DFT results

Calculations on cubic Ba₂FeWO₆ (barium iron tungsten oxide) (Fm3̄m, No. 225) (-1% isotropic strain within the (001) plane) with PBEsol yield a density of states within about 0.2 eV of the Fermi level of 0.228 states/eV per atom, a spin polarisation near the Fermi level of -100 %, a largest spin moment on one atom of 3.649 μB, an energy relative to the unstrained cell of 1.957 meV/atom and a mean in-plane stress, positive in tension of -2.358 GPa. Experiment gives unstrained Ba2FeWO6 (I4/m) an ordered moment of 3.49 μB (for Fe, 10 K, neutron powder diffraction).
Calculations on GdYN2 (P4/mmm) with LDA yield a density of states within about 0.2 eV of the Fermi level of 0.042 states/eV per atom, a spin polarisation near the Fermi level of 54.58 % and a largest spin moment on one atom of 6.917 μB.
With PBE+D3(BJ), we obtain for tetragonal ordered Cd₀.₂₅Mg₀.₇₅O (P4mm, No. 99) (remark: doubtful) a density of states within about 0.2 eV of the Fermi level of 0.028 states/eV per atom.
With LDA, we obtain for tetragonal CdSnS₂ (cadmium tin sulfide) (P4mm, No. 99) (external pressure of 2 GPa) (remark: doubtful) a density of states within about 0.2 eV of the Fermi level of 0.254 states/eV per atom.
With LDA, we obtain for orthorhombic TiTa intermetallic (Cmmm, No. 65) (in the unit cell of TiW) a density of states within about 0.2 eV of the Fermi level of 1.480 states/eV per atom and a mean Fermi velocity of 4.242 10⁵ m/s.
With SCAN, we obtain for Ag2AuAl (P3m1) (at 2.5 GPa) a density of states within about 0.2 eV of the Fermi level of 0.185 states/eV per atom and a mean Fermi velocity of 11.22 10⁵ m/s.
Calculations on rhombohedral In₂GaAlSe₆ (indium gallium aluminum selenide) (R3, No. 146) with RPBE (remark: doubtful) yield a density of states within about 0.2 eV of the Fermi level of 0.016 states/eV per atom.
With rev-vdW-DF2, we obtain for Ba2Ge2S3Se3 (C2/m) a density of states within about 0.2 eV of the Fermi level of 0.200 states/eV per atom.
With PBEsol, we obtain for cubic Mn₃GaN (manganese gallium nitride) (Pm3̄m, No. 221) a density of states within about 0.2 eV of the Fermi level of 0.689 states/eV per atom, a spin polarisation near the Fermi level of -29.53 % and a largest spin moment on one atom of 0.995 μB. Measurements on it find an ordered moment of 2.34 μB (cubic, for Mn, 4.2 K).
With PBE, we obtain for trigonal ordered PbGe₀.₅Sn₀.₅ (P3m1, No. 156) a density of states within about 0.2 eV of the Fermi level of 0.236 states/eV per atom.
With revPBE, we obtain for tetragonal PbSi₃ (lead silicide) (P4̄m2, No. 115) a density of states within about 0.2 eV of the Fermi level of 0.052 states/eV per atom.
Calculations on epsilon-SnCu₃ (Pmmn, No. 59) with BLYP yield a density of states within about 0.2 eV of the Fermi level of 0.291 states/eV per atom.